{"formula": "monoclinic BaMnP2O7", "sg": "P2_1/c", "xc": "r2SCAN+U", "E_form [eV/atom]": -2.80}
{"formula": "monoclinic Sc2OSe2", "sg": "C2/m", "xc": "r²SCAN", "E_form [eV/atom]": -2.56}
{"formula": "tetragonal TbSnTe", "sg": "P4/nmm", "xc": "r²SCAN", "E_form [eV/atom]": -1.13}
{"formula": "trigonal Sr5Ta4O15", "sg": "P-3m1", "xc": "r2SCANh", "E_form [eV/atom]": -3.32}
{"formula": "Pr2O2S", "sg": "P-3m1", "xc": "r2SCAN+rVV10", "E_form [eV/atom]": -3.40, "experiment": "formation enthalpy -1743 kJ/mol (powder, average of compiled experimental values)"}
{"formula": "monoclinic KSn4Te5", "sg": "C2/m", "xc": "r2SCAN+rVV10", "E_form [eV/atom]": -0.42}
{"formula": "orthorhombic ScTe5", "sg": "Cmcm", "xc": "HSE", "E_form [eV/atom]": -0.55}
{"formula": "MnPt12In3", "sg": "Im-3m", "xc": "r²SCAN", "E_form [eV/atom]": -0.44}
{"formula": "monoclinic BiIn3S6", "sg": "P2_1/m", "xc": "r2SCAN+rVV10", "E_form [eV/atom]": -0.67}
{"formula": "rhombohedral Li4YP2", "sg": "R-3m", "xc": "r2SCAN+D4", "E_form [eV/atom]": -0.96}
{"formula": "cubic HfTi3N4", "sg": "Pm-3m", "xc": "r²SCAN", "E_form [eV/atom]": -1.90}
{"formula": "rosiaite-type lead metaantimonate", "xc": "r²SCAN", "E_form [eV/atom]": -1.54}
{"formula": "tetragonal zirconium germanate (ZrGeO4)", "sg": "I4_1/a", "xc": "HSE", "E_form [eV/atom]": -2.66}
{"formula": "triclinic Na3LiWO5", "sg": "P-1", "xc": "r²SCAN", "E_form [eV/atom]": -2.23}
{"formula": "tetragonal Ta4BeAl", "sg": "P4/mcc", "xc": "r²SCAN", "E_form [eV/atom]": -0.24}
{"formula": "triclinic MgNi3O6", "sg": "P-1", "xc": "r²SCAN", "E_form [eV/atom]": -1.39}
{"formula": "rhombohedral strontium orthovanadate (Sr3V2O8)", "sg": "R-3m", "xc": "HSE", "E_form [eV/atom]": -2.95}
{"formula": "monoclinic Ba2CaCuV2F14", "sg": "C2/c", "xc": "r2SCAN+U", "E_form [eV/atom]": -3.51}
{"formula": "TiSi2O6", "sg": "C2/c", "xc": "r²SCAN", "E_form [eV/atom]": -3.10}
{"formula": "monoclinic cesium dititanate (Cs2Ti2O5)", "sg": "C2/m", "xc": "r²SCAN", "E_form [eV/atom]": -2.90}
{"formula": "orthorhombic zirconium digermanide (ZrGe2)", "sg": "Cmcm", "xc": "r²SCAN", "E_form [eV/atom]": -0.63}
{"formula": "monoclinic Cu2In2SiS6", "sg": "Cc", "xc": "r2SCAN+rVV10", "E_form [eV/atom]": -0.63}
{"formula": "orthorhombic LiZn3Ga", "sg": "Cmcm", "xc": "r²SCAN", "E_form [eV/atom]": -0.12}
{"formula": "Pr6Ni2N", "sg": "C2/m", "xc": "r²SCAN", "E_form [eV/atom]": -0.40}
{"formula": "trigonal BaMgO2", "sg": "P3_121", "xc": "HSEsol", "E_form [eV/atom]": -2.71}
{"formula": "monoclinic Sc6TeSe5", "sg": "C2/m", "xc": "r²SCAN", "E_form [eV/atom]": -1.71}
{"formula": "Fe2CoB2", "sg": "P4/mbm", "xc": "r²SCAN", "E_form [eV/atom]": -0.23}
{"formula": "tetragonal GeV3O9", "sg": "P4/ncc", "xc": "r2SCAN+U", "E_form [eV/atom]": -2.21}
{"formula": "orthorhombic LaCo2AsN", "sg": "Cmcm", "xc": "r²SCAN", "E_form [eV/atom]": -0.74}
{"formula": "monoclinic Tl4GeS4", "sg": "Cc", "xc": "r2SCAN+rVV10", "E_form [eV/atom]": -0.50}
{"formula": "triclinic lithium yttrium molybdate (LiYMo2O8)", "sg": "P-1", "xc": "r²SCAN", "E_form [eV/atom]": -2.60}
{"formula": "tetragonal MgTe3O8", "sg": "P4_2/m", "xc": "r2SCAN+rVV10", "E_form [eV/atom]": -1.41}